Calculated properties

Compound	Space group	System	Functional	Remark	Result	observed
HfSn2SiO8	Immm	(001) surface, 10.0 Å film	HSE06	-	computed energy gap 3.19 eV	-
CuC4N2H4Cl2	C2/m, monoclinic	-	rVV10	-	magnetization M 0.08 Bohr magnetons per atom	-
Ca4PdIn	C2/c, monoclinic	(001) face, 8.4 Å thin film	rev-vdW-DF2	-	D(E) averaged from about 0.2 eV below to about 0.2 eV above EF 0.698 states/eV per atom	-
Nb5Ga4	P6_3/mcm, hexagonal	In_Ga (9-fold site), sublattice concentration 1/16	PET-OMAD-S (machine-learned potential)	-	ΔE_sub 1.04 eV	-
SrLa3Ti4O12	Pmm2, orthorhombic	N_O (site 2 of 6), sublattice concentration 1/24	PBEsol	-	D(E) averaged from about 0.4 eV below to about 0.4 eV above EF 0.338 states/eV per atom	-
Mg4Y3Cu2	C2/m, monoclinic	-	PBEsol	doubtful	D(E) averaged from about 0.2 eV below to about 0.2 eV above EF 0.659 states/eV per atom	-
BaNb2O6	Pbam	(100) surface, 12.1 Å film	HSE06	-	electron affinity (EA) 3.06 eV	-
stishovite (SiO2)	P4_2/mnm, tetragonal	(100) face, 10.5 Å thin film	HSE06@PBE	-	computed smallest direct gap 6.743 eV	bulk SiO2 (P42/mnm): optical gap = 8.75 eV (single crystal, 290 K, optical absorption threshold)
InNiSb	F-43m, cubic	-	PBEsol	-	lowest Γ-point phonon frequency excluding acoustic modes (imaginary reported as negative) 142.9 cm^-1	-
NaAgBi2W4O16	Cm, monoclinic	-	PBEsol	-	enthalpy of formation -1.91 eV per atom	-
Ru6Pt	C2/m, monoclinic	(100) face, 4.4 Å thin film	PBEsol	-	E_vac − EF 4.75 eV	-
InAlN2	Pna2_1, orthorhombic	(010) face, 16.6 Å thin film	MVS	-	electron affinity (EA) 3.64 eV	-
Pd2Te3Se	P2_1, monoclinic	neutral V_Pd (next to 1 Se and 5 Te), cell size N_atoms = 24	r2SCAN+rVV10	-	computed gap between the highest occupied and lowest unoccupied levels 0.000 eV	-
AgCdAlTe3	Cm	(010) surface, 8.9 Å film	HISS+SOC	doubtful: it includes the strain energy of another functional's geometry	γ_surf 0.26 J m⁻²	-
HfSHBr	R3m	sheet, 1 layer	r2SCAN+D3(BJ)	-	direction-averaged hole mass mh (harmonic mean) 0.593 m₀	-
Ta3Ru4Al	P4/mmm	Ge substituting for Al, 1 in 4	HISS	-	D(E) averaged from about 0.4 eV below to about 0.4 eV above EF 0.305 states/eV per atom	-
Ti4MoN4	I4/m, tetragonal	(100) face, 9.9 Å thin film	HSE06	-	D(E) averaged from about 0.2 eV below to about 0.2 eV above EF 0.354 states/eV per atom	-
MgCd2ZnSe4	P3m1, trigonal	(11-20) face, 4.2 Å thin film	PBEsol	-	ionization potential 6.06 eV	-
InAl9Sb10	P1, triclinic	Sn_Al (site 9 of 9), sublattice concentration 1/18	HSE06	-	ΔE_sub 1.42 eV	-
HfTiGe	I4/mmm	-	HSE06	-	D(E) averaged from about 0.4 eV below to about 0.4 eV above EF 0.683 states/eV per atom	-
Hf2ZrTiTe8	-	ultrathin sheet	PBEsol	-	D(E) averaged from about 0.4 eV below to about 0.4 eV above EF 0.366 states/eV per atom	-
CdSbO2Cl	P2_1/m, monoclinic	(110) face, 6.6 Å thin film	HSE06	-	γ_surf 0.32 J m⁻²	-
Cd5S2SeTe2	Cm, monoclinic	(010) face, 4.3 Å thin film	MACE-MPA-0 (machine-learned potential)	-	γ_surf 0.18 J m⁻²	-
LiFeAl2O6	C2/m, monoclinic	(010) face, 16.8 Å thin film	r²SCAN	not the ground state	magnetization M 0.30 Bohr magnetons per atom	-
VOF	P4_12_12, tetragonal	neutral v_F, cell size N_atoms = 24	r²SCAN	-	net spin magnetization integrated over the cell 17 μB; maximum local spin moment 1.748 μB	-
SrNi2TeO6	R3, rhombohedral	neutral V_Te, pure-element reservoirs, 40-atom supercell	r2SCAN+rVV10	doubtful: a label or description may not fit the structure that was computed	defect formation energy 5.34 eV	-
ScRh3Si7	R-3c, rhombohedral	Ge_Si (8-fold site), sublattice concentration 1/28	r2SCAN+D3(BJ)	doubtful: it includes the strain energy of another functional's geometry	ΔE_sub 0.47 eV	-
Zr2Ti3Ni2	C2/m, monoclinic	(110) face, 14.3 Å thin film	LDA	doubtful: it includes the strain energy of another functional's geometry	γ_surf 2.55 J m⁻²	-
NaTaN2	I-42d, tetragonal	-	HSE12s	-	V/N 15.6 A^3/atom	-
NaAcFeH6	P3m1, trigonal	neutral V_Ac, pure-element reservoirs, 54-atom supercell	PBEsol	-	defect formation energy 5.13 eV	-
Mg2SeTe	I-42d, tetragonal	(110) face, 17.5 Å thin film	optB86b-vdW	-	electron affinity (EA) 3.58 eV	-
CdHg3SSe3	Amm2, orthorhombic	-	HSE06	-	V/N 28.5 A^3/atom	-